Simulation summary

At the r²SCAN level, orthorhombic AgLa (space group Pnma) shows a mean atomic volume of 28.6 Å^3/atom. When AgLa (Pm-3m) is measured, the volume is 26.58 Å³/atom (diffraction).
At the r²SCAN level, Y4Ga2N (space group I4/mmm) shows a mean atomic volume of 23.3 Å^3/atom.
According to r²SCAN, scheelite-type sodium cerium molybdate (space group I$\bar{4}$) has a mean atomic volume of 13.6 Å^3/atom.
At the r2SCAN+rVV10 level, cubic double perovskite AlSr$_2$SbO$_6$ shows a mean atomic volume of 11.6 Å^3/atom.